With HSEsol, we obtain for Cu2CaSiTe4 (space group No. 121) a volume of 28.8 Å³/atom.
Calculations on ZnSe (space group R3m) (-2% biaxial strain in the (0001) plane) with HSE06 yield a volume of 22.5 Å³/atom. In experiments on unstrained ZnSe (F-43m), the volume is 22.55 Å³/atom (diffraction).
With PBEsol, we obtain for platinum (Pt) (+2.25% (111) biaxial strain) a volume of 15.3 Å³/atom. As measured, unstrained Pt (Fm-3m) has a volume of 15.09 Å³/atom (diffraction).
Calculations on GaCd2AgSe4 (space group No. 121) with LDA yield a volume of 25.8 Å³/atom.
With HSE06, we obtain for KNaHfF6 (space group P312) a volume of 18.1 Å³/atom.
With HSE06, we obtain for ZnCa2C3N6 (space group No. 12) (at 16 gigapascals) a volume of 11.1 Å³/atom.
Calculations on IrCdRbI4Cl2 (space group No. 5) with r²SCAN+D3(BJ)-ATM+SOC yield a volume of 36.7 Å³/atom.
With HSE06, we obtain for γ-titanium aluminide a volume of 16.0 Å³/atom.
Calculations on In4N2PAs (space group No. 25) with r²SCAN yield a volume of 20.8 Å³/atom.
Calculations on rhombohedral aluminum carbide with PET-OMat-S (machine-learned potential) yield a volume of 11.7 Å³/atom. Experimentally, it has a volume of 11.42 Å³/atom (diffraction).
With PBEsol, we obtain for InAg3Ba (space group No. 107) a volume of 25.2 Å³/atom.
With r²SCAN, we obtain for Ag2BaSiS2Te2 (space group No. 5) (+1.6% (001) biaxial strain) a volume of 28.4 Å³/atom.
With HSE06, we obtain for Pb3Rh5 (space group No. 65) a volume of 16.9 Å³/atom.
Calculations on AlSiTe3 (space group No. 12) with r²SCAN+rVV10 yield a volume of 29.2 Å³/atom.
Calculations on Cd3MgS2Te2 (space group No. 38) with HSE12 yield a volume of 29.4 Å³/atom.
Calculations on Ga2Cd3MgCa6 (space group No. 107) with r²SCAN yield a volume of 27.0 Å³/atom.
Calculations on Ir2TiHf (space group No. 74) with HSE06 yield a volume of 16.1 Å³/atom.
Calculations on SnAlRe (space group No. 107) with PBEsol yield a volume of 16.2 Å³/atom.
With PBEsol, we obtain for CdPbSSe (space group No. 160) a volume of 23.8 Å³/atom.
With HSE06, we obtain for AgBi2Sc3Se8 (space group No. 160) a volume of 27.7 Å³/atom.
Calculations on RbFeSe2 (space group C2/c) (+1.6% biaxial strain in the (010) plane) with HSE06 yield a volume of 32.3 Å³/atom.
Calculations on H4SnP2F2 (space group No. 12) (-2% (001) biaxial strain) with HSE06+D3(BJ) yield a volume of 13.9 Å³/atom.
Calculations on Ga2InAsSb2 (space group Imm2) (+3% uniaxial strain along [001]) with PET-MAD-S 1.6 (machine-learned potential) yield a volume of 29.0 Å³/atom.
Calculations on LaScPt2Zn (space group I-4m2) with r²SCAN yield a volume of 20.8 Å³/atom.